YV6Sn2Ge4 [P6/mmm] by r2SCAN -> volume 16.3 Å³ per atom
Na$_4$La$_3$CeS$_8$ [R-3m, #166] by r2SCAN+rVV10 -> site moments (Ce) 0.99 μB
ScZrAs$_2$ [I4$_1$/amd, #141] by r2SCAN -> reflectance (450 nm) 40 %, reflectance (550 nm) 37 %, reflectance (633 nm) 34 %, reflectance (650 nm) 34 %
CaSnO3 [R-3] by r2SCAN -> elastic constant (C15) 14.5 GPa
Ca$_4$PI$_5$ [C2/m, #12] by r2SCAN+rVV10 shifted to the HSE06 gap -> refractive index at long wavelengths 2.10, electronic permittivity 4.41, refractive index at 589 nm 2.21, birefringence at long wavelengths 0.012, birefringence at 589 nm 0.025, Abbe number 13
Pd$_4$PtIn [Cmmm, #65] by r2SCAN -> states at the Fermi level 0.90 per eV per atom
Ba$_2$GaAl$_3$ [Pmm2, #25] by r2SCAN -> mean Bader charge (Ba) 1.22 e, mean Bader charge (Ga) -1.70 e, mean Bader charge (Al) -0.25 e
TlSr$_2$OsO$_6$ [P1, #1] by r2SCAN -> magnetisation 0.076 T
Ra$_2$GdOsO$_6$ [Fm-3m, #225] by r2SCAN -> field gradient Vzz (O) 5.41 ×10²¹ V/m², field gradient's asymmetry (O) 0.00, quadrupole coupling size (O) 3.35 MHz, highest NQR line (O) 1.01 MHz
Y$_{11}$Co$_4$Zn$_9$ [Cmmm, #65] by r2SCAN -> field gradient Vzz (Co) -2.88 ×10²¹ V/m², field gradient's asymmetry (Co) 0.75, quadrupole coupling size (Co) 29.3 MHz, highest NQR line (Co) 5.90 MHz
Ti6RhZn [Pm-3] by r2SCAN -> site moments (Ti) 0.46 μB, site moments (Rh) -0.08 μB
RbTlPbF$_4$ [I4mm, #107] by r2SCAN shifted to the HSE06 gap -> onset of direct absorption at 1 per μm 4.46 eV, calculated onset above band gap 0.04 eV, onset of direct absorption at 10 per μm 4.49 eV, direct absorption at 589 nm 0.00 per μm, efficiency of an ideal solar cell 0.5 μm thick by direct absorption 0.0 %
Tl$_2$Ni$_3$PtSe$_6$ [P-3m1, #164] by r2SCAN -> energy above hull 11 meV/atom, cohesive energy 3.68 eV/atom, density 7.72 g/cm³, formation energy with spin-orbit coupling -0.408 eV/atom
La$_2$(HPO$_3$)$_3$ [Pnma, #62] by r2SCAN -> hole mass (along b) 2.7 m_e, hole mass (along a) 7.3 m_e, hole mass (along c) 13 m_e
VCo$_4$Pt [P6/mmm, #191] by r2SCAN -> field gradient Vzz (V) -2.00 ×10²¹ V/m², field gradient's asymmetry (V) 0.00, quadrupole coupling size (V) 2.51 MHz, highest NQR line (V) 0.539 MHz, field gradient Vzz (Co) 3.39 ×10²¹ V/m², field gradient's asymmetry (Co) 0.00
Sc$_2$Hf$_2$Ag [I4/mmm, #139] by r2SCAN -> magnetic moment 0.26 μB per atom
Ca$_2$IrN$_2$ [I4/mmm, #139] by r2SCAN -> nearest neighbours (Ir–N) 1.85 Å, nearest neighbours (Ca–N) 2.42 Å
K$_5$H$_3$S$_5$O$_{14}$ [C2/m, #12] by r2SCAN -> volume 15.8 Å³ per atom; vs experimental value: volume 15.94 Å³/atom (diffraction)
SrCa2Ga [Cmcm] by r2SCAN -> mean Bader basin volume (Sr) 28.0 Å³, mean Bader basin volume (Ca) 24.9 Å³, mean Bader basin volume (Ga) 63.9 Å³
MgTi$_3$Pd$_{12}$ [P4/mmm, #123] by r2SCAN -> interband ε2 (0.5 eV) 24, interband ε2 (0.75 eV) 11, interband ε2 (1 eV) 23, interband ε2 (1.25 eV) 36, interband ε2 (1.5 eV) 50, interband ε2 (2 eV) 44
K2Ge2Se5 [P21/m] by r2SCAN+rVV10 -> volume 31.6 Å³ per atom; vs experimental value: volume 32.08 Å³/atom (diffraction)
Na$_2$HgSe$_2$ [I4/mmm, #139] by r2SCAN+rVV10 -> nearest neighbours (Hg–Se) 2.43 Å, nearest neighbours (Na–Se) 2.98 Å
EuPu$_2$H$_8$ [Immm, #71] by r2SCAN -> formation energy -0.61 eV per atom
half-Heusler LiInSn [F-43m, #216] by r2SCAN -> shear modulus 24.4 GPa, Young's modulus 60.8 GPa, Poisson ratio 0.25, density 5.28 g/cm³, hydrostatic bulk modulus 40.2 GPa, universal anisotropy index 0.70